K₂Be₂AsSb (space group P6̄m2, hexagonal) by SCAN → hole mass (harmonic mean over directions) 0.313 m_e
α-alane (AlH₃), ε_biax = -0.8% in the (0001) plane by DFT (LDA) (remark: doubtful) → hole mass (harmonic mean over directions) 1.171 m_e
InGaZnO₄ (space group R3m, rhombohedral), ε_biax = -0.75% in the (0001) plane by DFT-r2SCAN → hole mass (harmonic mean over directions) 1.166 m_e
LaNbO₄ (space group P4̄m2, tetragonal), at 12 gigapascals by DFT-PBEsol → hole mass (harmonic mean over directions) 1.808 m_e
Zr₅SiN₈ (space group I4̄, tetragonal) by DFT-PBEsol (remark: doubtful) → hole mass (harmonic mean over directions) 1.533 m_e
CsKH₆SnO₆ (space group R3, rhombohedral), ε_biax = +3% in the (0001) plane by DFT-PBE (remark: doubtful) → hole mass (harmonic mean over directions) 3.281 m_e
CdS (space group I4̄m2, tetragonal), fixed MnS cell by DFT (LDA) → hole mass (harmonic mean over directions) 0.287 m_e, highest zone-centre vibration of the computed cell 471.5 cm⁻¹; vs observed: unstrained CdS (P63mc): hole mass = 0.81 m_e (300 K)
MgSn₂Zn₅Te₈ (space group P3m1, trigonal) by DFT-PBE → hole mass (harmonic mean over directions) 0.471 m_e
ordered MoSe₀.₅Te₁.₅ (space group P3m1, trigonal), ε_biax = -0.75% in the (0001) plane by PBE+D3(BJ) → hole mass (harmonic mean over directions) 2.206 m_e, energy relative to the unstrained cell 1.508 meV/atom, mean in-plane stress, positive in tension -1.327 GPa
Zn5Se2Te3 (space group I-4m2) by mBJ → hole mass (harmonic mean over directions) 0.351 m_e
ordered Sn₀.₂₅Si₀.₇₅O₂ (space group C2, monoclinic), fixed GeSi₃O₈ cell by DFT-PBEsol (remark: doubtful) → hole mass (harmonic mean over directions) 3.711 m_e
α-TeO₂, -2.4% uniaxial strain parallel to [110] by DFT-PBEsol (remark: doubtful) → hole mass (harmonic mean over directions) 1.921 m_e
MgO (space group Fm3̄m, cubic) by PBE+D3(BJ) → hole mass (harmonic mean over directions) 0.871 m_e
RbH₈AlN₄ (space group P4/n, tetragonal) by DFT-PBEsol (remark: doubtful) → hole mass (harmonic mean over directions) 5.715 m_e
Ge2Si (space group I-4m2) by DFT (LDA) → hole mass (harmonic mean over directions) 0.110 m_e
SnWO₅ (space group Cm, monoclinic), at 10 gigapascals by DFT-r2SCAN → hole mass (harmonic mean over directions) 5.333 m_e
TaNbO₅ (space group Pm, monoclinic), ε_biax = -1.5% in the (001) plane by DFT-PBEsol (remark: doubtful) → hole mass (harmonic mean over directions) 2.155 m_e
HfZrSeS₃O₂, sheet, ε_biax = -1% in plane by DFT (LDA) → hole mass (harmonic mean over directions) 0.315 m_e, energy relative to the unstrained cell 2.030 meV/atom, mean in-plane stress, positive in tension -1.432 N/m
rocksalt CaO (space group Fm3̄m, cubic) by revPBE+D3(BJ) → hole mass (harmonic mean over directions) 0.868 m_e, shear modulus (Hill average) 79.51 GPa, Young's modulus (Hill average) 192.5 GPa, elastic constant C11 228.3 GPa, elastic constant C12 51.96 GPa; vs observed: shear modulus = 80.59 GPa (B1), Young's modulus = 200 GPa (ceramic), C11 = 226.2 GPa (B1, single crystal, 295 K), C12 = 62.4 GPa (298 K, quoted from Dragoo and Spain)
GaAlO₃ (space group R3c, rhombohedral) by DFT-PBE → hole mass (harmonic mean over directions) 1.530 m_e
RbNaPb2Cl6 (space group P4/mmm), at 3 GPa by PBE+D3 → hole mass (harmonic mean over directions) 0.202 m_e
TaSbO₅ (space group I4mm, tetragonal) by DFT-r2SCAN (remark: doubtful) → hole mass (harmonic mean over directions) 1.448 m_e
ZrSi7C8 (space group Pm) by DFT-r2SCAN (remark: doubtful) → hole mass (harmonic mean over directions) 1.579 m_e
SnPtS₄ (space group P2/m, monoclinic) by PBE+D3(BJ) → hole mass (harmonic mean over directions) 0.484 m_e